Calculated properties

Task: estimate the r²SCAN result for the Ca-Ir-Sn compound CaIrSn2 [Cmcm].
Answer: lattice parameter a 4.319 Å, length of lattice vector b 10.88 Å, c-axis length 7.602 Å, mass per unit volume 8.735 g/cm3, ⟨dNN⟩ 2.813 Å and shortest bond length from Ir to its first coordination sphere 2.738 Å
When CaIrSn2 (Cmcm) is measured, a = 4.295, b = 10.795, c = 7.586 Å (X-ray diffraction, on the paper's own axes).

Q: What does PBEsol give for PdRuF6 (palladium ruthenium fluoride) [R-3]?
A: The lattice parameter a is 4.996 Å, the c-axis length is 14.08 Å, the mass per unit volume is 5.260 g/cm3 and the ⟨dNN⟩ is 1.950 Å.

Task: estimate the r²SCAN result for Sn2Si6C7Ge [R3m].
Answer: lattice parameter a 3.272 Å, c-axis length 66.17 Å, mass per unit volume 4.569 g/cm3 and ⟨dNN⟩ 1.957 Å

Task: estimate the r²SCAN result for the Ca-Ni-Cu-Ag compound Ca2Ni6Cu3Ag [Imm2].
Answer: lattice parameter a 4.956 Å, length of lattice vector b 8.091 Å, c-axis length 8.589 Å, mass per unit volume 7.047 g/cm3, ⟨dNN⟩ 2.500 Å and shortest bond length from Ca to its first coordination sphere 2.824 Å

Task: estimate the PBEsol result for the Co-Pd-Ni compound Co4Pd3Ni3 [P3m1] (-1% [11-20] uniaxial strain).
Answer: lattice parameter a 2.582 Å, c-axis length 20.62 Å, mass per unit volume 10.27 g/cm3, ⟨dNN⟩ 2.460 Å, shortest bond length from Co to its first coordination sphere 2.402 Å and maximum distance from Co to its first-shell neighbors 2.613 Å

Task: estimate the r²SCAN result for the Sr-Mg-Hg compound SrMg2Hg2 [I4/mmm].
Answer: lattice parameter a 4.535 Å, c-axis length 12.80 Å, mass per unit volume 6.780 g/cm3, ⟨dNN⟩ 2.996 Å, shortest bond length from Sr to its first coordination sphere 3.519 Å and maximum distance from Sr to its first-shell neighbors 3.922 Å

Task: estimate the HSE06 result for SnZnCdMgS4 [I-4].
Answer: lattice parameter a 5.963 Å, c-axis length 11.26 Å, mass per unit volume 3.724 g/cm3 and ⟨dNN⟩ 2.452 Å

Task: estimate the r²SCAN result for Pd2BiTe (palladium bismuth telluride) [P-6m2] (-2.4% [1-100] uniaxial strain).
Answer: lattice parameter a 4.186 Å, c-axis length 5.716 Å, mass per unit volume 10.32 g/cm3, ⟨dNN⟩ 2.814 Å, shortest bond length from Te to its first coordination sphere 2.813 Å and maximum distance from Te to its first-shell neighbors 2.831 Å

Q: What does HSE06 give for CsB3S5 [P1] (+1.5% [100] uniaxial strain)?
A: The lattice parameter a is 5.572 Å, the length of lattice vector b is 6.076 Å, the c-axis length is 7.083 Å, the mass per unit volume is 2.474 g/cm3, the ⟨dNN⟩ is 2.011 Å and the shortest bond length from Cs to its first coordination sphere is 3.562 Å.

Task: estimate the r²SCAN result for RbRuSe2 (rubidium ruthenium selenide) [C2/c] (under 1.5 GPa pressure).
Answer: lattice parameter a 7.188 Å, length of lattice vector b 11.64 Å, c-axis length 5.651 Å, mass per unit volume 5.279 g/cm3, ⟨dNN⟩ 2.634 Å and average Se-site bond length (2 nearest neighbors) 2.368 Å

Task: estimate the PBEsol result for Ag2HgSiSe3Te [Cm].
Answer: lattice parameter a 8.492 Å, length of lattice vector b 8.344 Å, c-axis length 7.248 Å, mass per unit volume 6.368 g/cm3, ⟨dNN⟩ 2.454 Å and β angle of the conventional unit cell 124.8 deg

Q: What does r²SCAN give for NiZr2SbP [P63/mmc] (+2.4% biaxial strain parallel to (0001))?
A: The lattice parameter a is 3.933 Å, the c-axis length is 13.97 Å, the mass per unit volume is 6.989 g/cm3, the ⟨dNN⟩ is 2.619 Å, the shortest bond length from Sb to its first coordination sphere is 2.907 Å and the maximum distance from Sb to its first-shell neighbors is 2.907 Å.

Task: estimate the r²SCAN result for δ-Pd2Al3 [P-3m1].
Answer: lattice parameter a 4.218 Å, c-axis length 5.158 Å, mass per unit volume 6.138 g/cm3, ⟨dNN⟩ 2.530 Å, shortest bond length from Pd to its first coordination sphere 2.521 Å and maximum distance from Pd to its first-shell neighbors 2.925 Å
Experimentally, Pd2Al3 (P-3m1) has a = 4.22, c = 5.15 Å (Ni2Al3 type (D5_13), hexagonal, X-ray diffraction) and a density of 6.132 g/cm³ (X-ray).

Q: What does r²SCAN give for SrRhAg2F8 (strontium rhodium silver fluoride) [I-4m2] (under 8 GPa pressure)?
A: The lattice parameter a is 5.357 Å, the c-axis length is 10.57 Å, the mass per unit volume is 6.111 g/cm3, the shortest bond length from Sr to its first coordination sphere is 2.407 Å, the maximum distance from Sr to its first-shell neighbors is 2.407 Å and the relative volume change is -7.107 %.

Q: What does r2SCAN+D3(BJ) give for Zr2HfS3Se3 [R3] (-0.5% [11-20] uniaxial strain)?
A: The lattice parameter a is 6.425 Å, the c-axis length is 18.07 Å, the mass per unit volume is 5.366 g/cm3, the ⟨dNN⟩ is 2.581 Å, the shortest bond length from Se to its first coordination sphere is 2.661 Å and the maximum distance from Se to its first-shell neighbors is 2.691 Å.

Q: What does r2SCAN+D3(BJ) give for ordered GaSe0.75S0.25 [P63mc] (+2.4% [1-100] uniaxial strain)?
A: The lattice parameter a is 3.774 Å, the c-axis length is 31.63 Å, the mass per unit volume is 4.733 g/cm3, the ⟨dNN⟩ is 2.423 Å, the shortest bond length from Se to its first coordination sphere is 2.448 Å and the maximum distance from Se to its first-shell neighbors is 2.466 Å.

Q: What does HSE06 give for La3CuSnS7 (lanthanum copper tin sulfide) [P63]?
A: The lattice parameter a is 10.34 Å, the c-axis length is 6.086 Å, the mass per unit volume is 4.857 g/cm3 and the ⟨dNN⟩ is 2.461 Å.
Experimentally, it has a = 10.27 Å (hexagonal) and a density of 4.922 g/cm³ (hexagonal, calculated from X-ray cell).

Task: estimate the PBEsol result for Cs2MnF6 (cesium manganese fluoride) [P-3m1] (-1% biaxial strain parallel to (0001)).
Answer: lattice parameter a 5.999 Å, c-axis length 5.042 Å, mass per unit volume 4.593 g/cm3, ⟨dNN⟩ 2.093 Å, shortest bond length from Cs to its first coordination sphere 3.046 Å and maximum distance from Cs to its first-shell neighbors 3.204 Å
Experiment gives unstrained Cs2MnF6 (K2PtCl6 type, Fm-3m) a density of 4.068 g/cm³ (X-ray density).

Task: estimate the r²SCAN result for Mo2Cr2C3 (molybdenum chromium carbide) [C2/m] (-0.75% [010] uniaxial strain).
Answer: lattice parameter a 10.11 Å, length of lattice vector b 3.001 Å, c-axis length 5.087 Å, mass per unit volume 7.468 g/cm3, ⟨dNN⟩ 1.995 Å and shortest bond length from C to its first coordination sphere 1.947 Å

Task: estimate the HSE06 result for NaInO2 (sodium indium oxide) [R-3m] (-2.4% [1-100] uniaxial strain).
Answer: lattice parameter a 3.191 Å, c-axis length 16.49 Å, mass per unit volume 5.729 g/cm3, ⟨dNN⟩ 2.232 Å, shortest bond length from O to its first coordination sphere 2.173 Å and maximum distance from O to its first-shell neighbors 2.450 Å
As measured, unstrained NaInO2 (rhombohedral delafossite, R-3m) has a = 3.235 Å (hexagonal setting).

Task: estimate the r²SCAN result for the Ir-Ni-Sn compound Ir2NiSn [P4/mmm].
Answer: lattice parameter a 3.957 Å, c-axis length 3.732 Å, mass per unit volume 15.96 g/cm3 and ⟨dNN⟩ 2.720 Å

Task: estimate the PBEsol result for the Co-Pd-Al compound Co5PdAl6 [Cmmm] (+0.5% [010] uniaxial strain).
Answer: lattice parameter a 4.048 Å, length of lattice vector b 12.19 Å, c-axis length 5.732 Å, mass per unit volume 6.613 g/cm3, ⟨dNN⟩ 2.445 Å and shortest bond length from Al to its first coordination sphere 2.430 Å

Task: estimate the r²SCAN result for ordered Hf0.5Zr0.5CuGa [P-6m2] (P-6m2 chemical order, 50% hetero-pairs).
Answer: lattice parameter a 4.195 Å, c-axis length 12.78 Å, mass per unit volume 9.146 g/cm3 and ⟨dNN⟩ 2.571 Å

Task: estimate the HSE06+D3 result for C6H4Br2S [P21/c] (under 0.5 GPa pressure).
Answer: lattice parameter a 9.595 Å, length of lattice vector b 7.228 Å, c-axis length 11.37 Å, mass per unit volume 2.404 g/cm3, ⟨dNN⟩ 1.293 Å and shortest bond length from C to its first coordination sphere 1.079 Å
Measurements on C6H4Br2S (P21/c) find a = 9.684, b = 7.238, c = 11.484 Å (single crystal, 173 K, single-crystal X-ray diffraction, on the paper's own axes).